Formula & Space group & Case & experiment & Method & Remark & Volume [Å³/atom] \\
\hline
FeCr$_{12}$TiZr$_2$ & P-6m2 & - & - & DFT (PBE) & - & 13.6 \\
wurtzite CuI & - & - & volume 28.51 Å³/atom (diffraction) & DFT (PBE) & - & 28.0 \\
AgLiBaGeSe$_4$ & I-4 & under uniaxial strain of +2% in the [001] direction & - & PET-MAD-S 1.6+D3(BJ) (machine-learned potential) & - & 25.9 \\
cubic ZrPbO$_3$ & - & - & ZrPbO3 (Pbam): volume 14.25 Å³/atom (300 K, diffraction) & DFT (PBE) & doubtful & 14.7 \\
Cd4HfSnO8 & P2/m & - & - & DFT (PBEsol) & - & 12.8 \\
B2 RuTi & - & - & volume 14.47 Å³/atom (diffraction) & PW91 & - & 14.6 \\
InNaO & P4/mmm & -0.5% biaxial strain in the (001) plane & - & DFT (PBEsol) & - & 16.5 \\
LiBaP & P-62m & - & - & r2SCAN+SOC & - & 26.0 \\
TiMoSi2 & Pmm2 & - & - & DFT (LDA) & - & 14.1 \\
tetragonal BaTiO3 & P4mm & +1% biaxial strain in the (110) plane & unstrained BaTiO3 (P4mm): volume 12.85 Å³/atom (diffraction) & DFT (PBEsol) & - & 12.9 \\
NbZrCN & R3m & - & - & PET-OMat-S (machine-learned potential) & - & 11.9 \\
NbTiHf$_2$N$_4$ & Pmn2$_1$ & - & - & rSCAN & - & 10.8 \\
GaAlP2 & P-4m2 & +0.5% biaxial strain in the (001) plane & - & RPBE & - & 21.7 \\
MgS & F-43m & - & MgS (Fm-3m): volume 17.61 Å³/atom (diffraction) & DFT (PBE) & - & 23.1 \\
Sc$_2$O$_3$ & R3m & under uniaxial strain of -1% in the [1-100] direction & unstrained Sc2O3 (Ia-3): volume 11.92 Å³/atom (diffraction) & rigid-ion Morse (force field) & - & 12.6 \\
ZnSnO$_2$ & P3m1 & - & - & DFT (PBEsol) & - & 15.1 \\